DFT results

As measured, LaIn3 (Pm-3m) has a Debye temperature of 168.5 K (calorimetric, from lattice specific heat above 20 K). r2SCAN+D3 gives cubic LaIn₃ in Pm3̄m a longitudinal acoustic velocity (vL) of 3.64 km/s, a transverse elastic wave velocity of 2.05 km/s and a ΘD of 227 K.
As measured, In4Se3 (Pnnm) has a longitudinal speed of sound of 3.15 km/s (polycrystal, ultrasonic measurement), a transverse speed of sound of 1.81 km/s (polycrystal, ultrasonic measurement) and a Debye temperature of 198 K (from elastic constants, ultrasonic pulse-echo). optB86b-vdW gives orthorhombic tetraindium triselenide in Pnnm a longitudinal acoustic velocity (vL) of 3.05 km/s, a transverse elastic wave velocity of 1.69 km/s and a ΘD of 182 K.
PBE+D3 predicts that 1T-nickel ditelluride in P3̄m1 (remark: D3 may have made this false) has a longitudinal acoustic velocity (vL) of 3.83 km/s, a transverse elastic wave velocity of 2.11 km/s and a ΘD of 246 K.
When PbTe (Fm-3m) is measured, the longitudinal speed of sound is 2910 m/s (300 K, ultrasonic pulse-echo), the transverse speed of sound is 1610 m/s, or 1.61 km/s (rock-salt, ultrasonic) and the Debye temperature is 125 K (cubic, single crystal). vdW-DF3-opt2 gives B1 lead telluride a longitudinal acoustic velocity (vL) of 3.09 km/s, a transverse elastic wave velocity of 1.79 km/s and a ΘD of 172 K.
As measured, InN (P63mc) has a Debye temperature of 660 K (wurtzite, calorimetric, calorimetry). r2SCAN meta-GGA gives wurtzite InN in P63mc a longitudinal acoustic velocity (vL) of 5.59 km/s and a ΘD of 384 K.
Experiment gives BaSnO3 (Pm-3m) a longitudinal speed of sound of 6150 m/s, or 6.15 km/s (cubic, single crystal, 298 K, flux-grown), a transverse speed of sound of 3.333 km/s (cubic perovskite) and a Debye temperature of 497 K (single crystal, calorimetric, flux-grown, undoped). r2SCAN+D4 predicts that perovskite barium stannate has a longitudinal acoustic velocity (vL) of 6.46 km/s, a transverse elastic wave velocity of 3.81 km/s and a ΘD of 521 K.
Experimentally, Co2Al5 (P63/mmc) has a Debye temperature of 601 K (single crystal, calorimetric, relaxation calorimetry). vdW-DF-cx gives Co2Al5 in P63/mmc a longitudinal acoustic velocity (vL) of 7.53 km/s, a transverse elastic wave velocity of 4.46 km/s and a ΘD of 616 K.
As measured, ZrNi5 (F-43m) has a Debye temperature of 485 K (AuBe5 type). r2SCAN+rVV10 predicts that AuBe5-type ZrNi₅ has a longitudinal acoustic velocity (vL) of 6.20 km/s, a transverse elastic wave velocity of 3.39 km/s and a ΘD of 489 K.
In the lab, HgSe (F-43m) shows a Debye temperature of 151 K. OFR2 predicts that tiemannite (mercury selenide) has a longitudinal acoustic velocity (vL) of 2.92 km/s, a transverse elastic wave velocity of 1.27 km/s and a ΘD of 137 K.
Measurements on EuO (Fm-3m) find a Debye temperature of 350 K (single crystal, from elastic constants, from ultrasonic elastic constants at 78 K). vdW-DF3-opt2 predicts that EuO in Fm-3m has a longitudinal acoustic velocity (vL) of 4.75 km/s, a transverse elastic wave velocity of 2.78 km/s and a ΘD of 364 K.
As measured, KLuW2O8 (C2/c) has a Debye temperature of 303 K (calorimetric, T^3 term of the low-temperature heat capacity). revPBE+D3 predicts that α-potassium lutetium tungstate has a longitudinal acoustic velocity (vL) of 4.31 km/s, a transverse elastic wave velocity of 2.16 km/s and a ΘD of 300 K.
Experimentally, RbF (Fm-3m) has a longitudinal speed of sound of 3.42 km/s (rock salt, polycrystal), a transverse speed of sound of 1.82 km/s (rock salt, polycrystal) and a Debye temperature of 212 K (NaCl structure, 298 K, from elastic constants). BEEF-vdW predicts that rock-salt rubidium fluoride in Fm3̄m has a longitudinal acoustic velocity (vL) of 3.28 km/s, a transverse elastic wave velocity of 1.86 km/s and a ΘD of 210 K.
Measurements on ZnGeAs2 (I-42d) find a transverse speed of sound of 2.73 km/s and a Debye temperature of 263 K (from elastic constants). vdW-DF3-opt2 predicts that chalcopyrite zinc germanium arsenide has a longitudinal acoustic velocity (vL) of 4.66 km/s, a transverse elastic wave velocity of 2.70 km/s and a ΘD of 311 K.
Measurements on ZnO (P63mc) find a longitudinal speed of sound of 6.4 km/s (300 K), a transverse speed of sound of 2945 m/s, or 2.945 km/s (wurtzite) and a Debye temperature of 416 K. AM05 predicts that wurtzite ZnO in P63mc has a longitudinal acoustic velocity (vL) of 5.87 km/s, a transverse elastic wave velocity of 2.72 km/s and a ΘD of 400 K.
Experiment gives FeSi2 (Cmce) a Debye temperature of 613 K (calorimetric). PBE+D3 gives FeSi2 in Cmce a longitudinal acoustic velocity (vL) of 8.63 km/s, a transverse elastic wave velocity of 5.23 km/s and a ΘD of 749 K.
Experiment gives FeSi (P213) a Debye temperature of 680 K (single crystal, from elastic constants, from measured low-temperature elastic constants). DFT-LDA predicts that ε-iron monosilicide has a longitudinal acoustic velocity (vL) of 8.31 km/s, a transverse elastic wave velocity of 4.86 km/s and a ΘD of 733 K.